In the lab, undoped MgGeO3 (Pbca) shows an optical gap of 5.68 eV (polycrystal, 295 K, diffuse reflectance). According to PBEsol, magnesium-site manganese in post-perovskite MgGeO3 (Cmcm, #63) (1 out of 6) has a calculated largest energy gap near the Fermi level of 0.657 eV and a calculated HOMO-LUMO gap of 0.657 eV.
According to r2SCAN, a neutral zinc-site vacancy (site 2 of 3) in Ca6 Sn1 Zn5 (Immm, #71) (24-atom simulation cell) has an electronic DOS in a window of about ±0.4 eV centered on the Fermi energy of 0.521 states/eV per atom.
At the r2SCAN level, neutral tungsten on the niobium site (site 4 of 6) in Nb14 Rh1 W1 (Cmmm, #65) (32-atom supercell, referenced to the pure elements) shows a ΔE_f of 0.3 eV.
At the vdW-DF2 level, M-type GdTaO4 shows a largest local spin magnetic moment μ_spin of 6.759 μ_B.
At the optPBE-vdW level, selenium-site iodine (6-fold site) in Cs1 Ga1 Se2 (C2, #5) (1 out of 16) shows a total magnetic moment per cell of 1.001 μ_B and a largest local spin magnetic moment μ_spin of 0.252 μ_B.
According to SevenNet-0 (machine-learned potential), Ba2AuP (R3m) has a C44 of 12.10 GPa, a Voigt-Reuss-Hill Poisson ratio ν_VRH of 0.281, a longitudinal wave speed c_L in a polycrystal of 2.627 km s⁻¹, a v_t (polycrystal) of 1.451 km s⁻¹ and an elastic Debye temperature θ_D of 142.1 K.
At the MS0 level, Au4 In2 Sb1 Sn1 (Pmm2, #25) shows a ΔE_f of -0.2 eV atom⁻¹.
At the PET-OMAD-S (machine-learned potential) level, Li substituting for Mg in Mg2Sc3Cu (P4/mmm) (1 in 8) shows an energy of substitution of 0.5 eV.
At the r2SCAN level, ordered Ga0.5Al0.5N(010) (Cm, #8) (film thickness 6.3 Å) shows an E_vac − E_CBM of 3.3 eV.
According to r2SCAN, hafnium-site molybdenum in cotunnite HfO2 (1 out of 8) has a total magnetic moment per cell of 2 μ_B and a largest local spin magnetic moment μ_spin of 1.217 μ_B.
According to PBEsol, Ag1 Cu1 Hg1 Sn1 Te4 (C2, #5) has a formation energy referenced to the I-42m phases of Cu2HgSnTe4 and Ag2HgSnTe4 of -2.442 meV/atom.
At the r2SCAN level, Fe2 Ni5(001) (C2/c, #15) (film thickness 12.7 Å) shows a WF of 4.3 eV.
According to HSE06, Ca1 F6 Ga1 Li1(11-20) (P312, #149) (film thickness 5.1 Å) has a calculated E_g of 7.6 eV.
At the HSE06 level, ordered In0.5Al0.5S (C2/m, #12) (remark: doubtful: it includes the strain energy of another functional's geometry) shows a ΔE_f of -0.9 eV atom⁻¹.
According to r2SCAN+SOC, I substituting for Se (site 6 of 7) in Hf3Zr2Se7Te3 (P3m1) (1 in 21) has an electronic DOS in a window of about ±0.4 eV centered on the Fermi energy of 0.238 states/eV per atom.
According to HSE06, a neutral manganese interstitial in Mn3 O6 W1 (R-3, #148) (40-atom simulation cell) (remark: not the ground state) has a displacement d_max of the most displaced host atom of 0.520 Å.